SnIn2Ir2RuY3 (Amm2, No. 38)
functional: DFT-r2SCAN
absorption of a small sphere in water (400 to 700 nm): 16 μm²/μm³
absorption of a small sphere in water (700 to 1350 nm): 6.0 μm²/μm³

ZnNdB5O10 (P2_1/c, No. 14)
functional: DFT-r2SCAN
volume: 9 Å³/atom
measured: volume = 9.18 Å³/atom (diffraction)

YCuSb2 (P4/nmm)
functional: DFT-r2SCAN
permittivity at 633 nm (ε1): 5.0
permittivity at 633 nm (ε2): 17

Ga2Cu2Ca (P4/nmm, No. 129)
functional: DFT-r2SCAN
volume: 17 Å³/atom

cubic dipraseodymium trioxide
functional: DFT-r2SCAN
distance to the next valence band: 0.00 eV

UKO3I (P2_1/m, No. 11)
functional: DFT-r2SCAN
mean electron mass: 24.00 m_e

La6Si2ON (Fm-3m)
functional: DFT-r2SCAN
colour CIELAB (L*): 75
colour CIELAB (a*): -1
colour CIELAB (b*): 5
colour CIELAB (C*): 5

AuCm3O6 (P-1, No. 2)
functional: DFT-r2SCAN
energy of formation: -2.7 eV/atom

MgPdCuAu (Pmmm)
functional: DFT-r2SCAN
unscreened plasma energy of free electrons: 5.82 eV
least unscreened plasma energy over polarisations: 4.73 eV
plasmonic quality −ε1/ε2 at 633 nm: 0.90
sunlight absorbed by an opaque piece: 32 %
daylight through a 10 nm film: 32 %
width of hyperbolic range: 0.00 eV

Bi3Ba4O11 (Amm2, No. 38)
functional: DFT-r2SCAN
colour CIELAB (L*): 46
colour CIELAB (a*): -1
colour CIELAB (b*): 7
colour CIELAB (C*): 7

TlAgC2O6 (R-3, No. 148)
functional: DFT-r2SCAN
shear modulus: 20.2 GPa
Young's modulus: 55.7 GPa
Poisson ratio: 0.38
density: 5.82 g/cm³
hydrostatic bulk modulus: 69.9 GPa
universal anisotropy index: 0.94

C4H4O5N (P-1, No. 2)
functional: r2SCAN+rVV10
electron mass (at 3° from [1−10]): 6.7 m_e
electron mass (at 8° from [110]): 14 m_e

Ga3Co4Zr (R-3m, No. 166)
functional: DFT-r2SCAN
shear modulus: 78.4 GPa
Young's modulus: 202 GPa
Poisson ratio: 0.29
density: 8.67 g/cm³
hydrostatic bulk modulus: 161 GPa
universal anisotropy index: 0.14

NiSeS (P3m1, No. 156)
functional: r2SCAN+rVV10
volume: 17 Å³/atom

Lu5Sn3 (P63/mcm)
functional: DFT-r2SCAN
interband ε2 (3 eV): 12
interband ε2 (5 eV): 8.0

Rh5Y2Sb2 (P4/mmm, No. 123)
functional: DFT-r2SCAN
plasma frequency: 2.99 eV
rms Fermi velocity: 2.94 ×10⁵ m/s
resistivity times mean free path: 19.1 ×10⁻¹⁶ Ω m²
lowest plasma frequency: 2.98 eV
highest plasma frequency: 3.03 eV
resistivity times mean free path along best axis: 18.2 ×10⁻¹⁶ Ω m²

C10H13N5O4 (P2_1, No. 4)
functional: r2SCAN+rVV10 shifted to the HSE06 gap
refractive index at 589 nm (at 5° from a): 1.62
refractive index at 589 nm (along b): 1.68
refractive index at 589 nm (nearly perpendicular to the ab plane): 1.86

C2H6ClN3OS (P2_1/c, No. 14)
functional: DFT-HSE06
theoretical least direct gap: 4.90 eV
theoretical band gap with spin-orbit coupling: 4.79 eV

CoInGa2O6 (C2/c)
functional: r2SCAN+U
electron density of states mass: 17 m_e
effective density of conduction states at 300 K: 1.7e+21 per cm³
distance to the next conduction band of its spin: 0.00 eV
hole mass: 3.9 m_e
hole density of states mass: 6.0 m_e
effective density of valence states at 300 K: 3.7e+20 per cm³

RhLi2Rb2O4 (C2/m, No. 12)
functional: DFT-r2SCAN
quadrupole coupling size (Li): 0.225 MHz
highest NQR line (Li): 0.115 MHz
field gradient Vzz (Rh): -10.6 ×10²¹ V/m²
field gradient's asymmetry (Rh): 0.88

C6H4Cl2N2O2 (P2_1/c, No. 14)
functional: r2SCAN+rVV10
mean electron mass: 5.70 m_e

Cu5Pd6Ta (Cmmm, No. 65)
functional: DFT-r2SCAN
reflectance (450 nm): 64 %
reflectance (550 nm): 62 %
reflectance (633 nm): 61 %
reflectance (650 nm): 62 %

Ba3Mg2Au4Zn2 (P-3m1)
functional: DFT-r2SCAN
permittivity at 633 nm (ε1): -9.2
permittivity at 633 nm (ε2): 13

HfSc4As5 (Immm, No. 71)
functional: DFT-r2SCAN
interband ε2 (0.5 eV): 15
interband ε2 (0.75 eV): 6.9
interband ε2 (1 eV): 7.8
interband ε2 (1.25 eV): 9.1
interband ε2 (1.5 eV): 9.4
interband ε2 (2 eV): 11

HgEuBaTe3 (Cmcm, No. 63)
functional: r2SCAN+rVV10
theoretical band gap: 0.0 eV

NbLiRb2S4 (Fddd, No. 70)
functional: r2SCAN+rVV10
field gradient Vzz (Rb): 3.65 ×10²¹ V/m²
field gradient's asymmetry (Rb): 0.70
quadrupole coupling size (Rb): 11.8 MHz
highest NQR line (Rb): 6.35 MHz
field gradient Vzz (Li): -0.032 ×10²¹ V/m²
field gradient's asymmetry (Li): 0.96

TiTa2Nb6 (C2/m)
functional: DFT-r2SCAN
electrons per atom (filled shells, Ti 3d): 2.7
band centre from the Fermi level (filled shells, Ti 3d): -1.25 eV
electrons per atom (filled shells, Ta 5d): 3.9
band centre from the Fermi level (filled shells, Ta 5d): -1.70 eV
electrons per atom (filled shells, Nb 4d): 4.3
band centre from the Fermi level (filled shells, Nb 4d): -1.66 eV

Ir4Ge3Si (Pm)
functional: DFT-r2SCAN
bulk modulus: 192 GPa

RbGeIBr2 (P2_1/m, No. 11)
functional: r2SCAN+rVV10
distance to the next valence band: 0.00 eV

CuY3N (Cmcm, No. 63)
functional: DFT-r2SCAN
site moments (Cu): 0.04 μB

TaZr2Ca3N6 (C2/m, No. 12)
functional: DFT-r2SCAN
states at the Fermi level per eV per atom of its element (Ca 3d): 0.16
states at the Fermi level per eV per atom of its element (Zr 4d): 0.31
states at the Fermi level per eV per atom of its element (Ta 5d): 0.34
states at the Fermi level per eV per atom of its element (N 2p): 0.056

La4FeOS6 (Cm)
functional: r2SCAN shifted to the HSE06 gap
refractive index at 589 nm (at 15° from a): 2.57
refractive index at 589 nm (along b): 2.58
refractive index at 589 nm (at 14° from c): 2.75